Calculations on AlB₇As₈ (#25) with optB88-vdW yield an orientationally averaged effective hole mass (harmonic average) of 0.417 m₀. With PBE, we obtain for molybdenum chromium iron boride (Mo₃Cr₂FeB) (#227) a calculated gap between occupied and unoccupied bands at the sampled k-points (may overestimate the band gap, reported as 0 below 0.1 eV) of 0.00 eV. Experimentally, PtS (P42/mmc) has an optical gap of 0.8 eV (tetragonal, B17, polycrystal). With HSEsol, we obtain for cooperite (PtS) a calculated energy gap of 1.57 eV. Calculations on lutetium gold germanide (LuAuGe) (#186) (ε = +1% along [0001], all other strain components zero) with PBEsol yield an E_strained − E_unstrained of 1.062 meV atom⁻¹ and a uniaxial stress (tension positive) of 1.631 GPa. With PBE, we obtain for Fe₂CoPdNi₄ intermetallic (#12) (ε_[010] = -1.5%, uniaxial) a longest Pd bond length in the first coordination shell of 2.575 Å and a mean transverse strain ε_trans of 0.589 %. With SevenNet-0 (machine-learned potential), we obtain for hafnium zirconium sulfide (Hf₃ZrS₈) (#25) a ΔHf of -1.39 eV per atom. Calculations on tungsten molybdenum sulfide (WMoS₄) (#160) with LDA yield an electron band mass of 0.58 m₀. With PBE, we obtain for rutile ZnF2 (P42/mnm) a low-frequency dielectric constant of 8.3. With PBE, we obtain for Ga₅AlP₄As₂ (#156) (ε_[11-20] = +0.8%, uniaxial) a mean transverse strain ε_trans of -0.167 %. With SevenNet-l3i5 (machine-learned potential), we obtain for LiInSe2 (P-4m2) a B0 of 31 GPa. Calculations on scandium indium aluminum oxide (Sc₂InAlO₆) (#146) with PBE yield an orientationally averaged effective hole mass (harmonic average) of 1.679 m₀, a Hill-averaged shear modulus GH of 78.04 GPa, a Young's modulus (Voigt–Reuss–Hill average) of 204.0 GPa, an elastic stiffness constant C11 of 308.2 GPa and an elastic stiffness constant C12 of 150.2 GPa. With LDA, we obtain for PbFe2SnO6 (P4/mmm) a mass density of 8.485 g/cm³, a nearest-neighbor distance averaged over all atoms of 2.013 Å, a unit-cell parameter a of 3.745 Å, a cell length c of 7.445 Å and a mean Fe-site bond distance (CN = 6) of 1.871 Å. Calculations on Co₃Pd₂Ge₂Si₃ (#65) (4 GPa) with PET-OMat-S (machine-learned potential) yield a V/N of 13.2 Å3/atom. With LDA, we obtain for TaMo5N6 (C2/m) an electronic DOS in a window of about ±0.4 eV centered on the Fermi energy of 0.412 states/eV per atom. In experiments on Sn (white tin, I41/amd), the density is 7.28 g/cm³ (293 K). Calculations on Sn (Imma) with PBE yield a mass density of 6.993 g/cm³, a nearest-neighbor distance averaged over all atoms of 3.074 Å, a unit-cell parameter a of 5.764 Å, a b lattice parameter of 6.081 Å, a cell length c of 3.217 Å and a mean Sn-site bond distance (CN = 6) of 3.132 Å. With SevenNet-l3i5+D3(BJ) (machine-learned potential), we obtain for In4TeSeS2 (P3m1) a V/N of 29.5 Å3/atom. Experiment gives unstrained Si3N4 (P31c) an optical gap of 5.6 eV (powder, diffuse reflectance edge). Calculations on α-Si₃N₄ ((0001) biaxial strain, ε∥ = -3%, ε⊥ = 0) with HSE06 yield a calculated minimum direct energy gap of 6.550 eV. Measurements on LaScO3 (Pnma) find a band gap of 6.0 eV (onset of optical conductivity). With PBEsol, we obtain for lanthanum scandium oxide (LaScO₃) (#164) a calculated energy gap of 2.91 eV. With PBE+D3(BJ), we obtain for Hf2Br3Cl3 (Cm) (+2% biaxial strain in the (001) plane) a V/N of 27.0 Å3/atom. With PBE, we obtain for GeSi2N4 (P21/m) (+2.4% uniaxial strain along [001], other dimensions held) an electron band mass of 0.42 m₀. With HSE06, we obtain for LiLaVO4 (P4/nmm) (spins alternating (100) planes) a highest spin moment of any atom of 0.742 Bohr magnetons. Calculations on VWN2 (P-3m1) with MACE-MPA-0 (machine-learned potential) yield an elastic stiffness constant C44 of 163.7 GPa, a Poisson's ratio (Voigt–Reuss–Hill average) of 0.313, a vL (polycrystal) of 7.214 km s⁻¹, an isotropic aggregate VS of 3.761 km s⁻¹ and an elastic Debye temperature θD of 591.0 K. Calculations on MnCoPt intermetallic (#107) (ε_biax = +1% in the (100) plane) with PBEsol yield a V/N of 12.6 Å3/atom. With PBE, we obtain for niobium tantalum titanium silicide (NbTaTi₆Si₈) (#25) a V/N of 15.1 Å3/atom.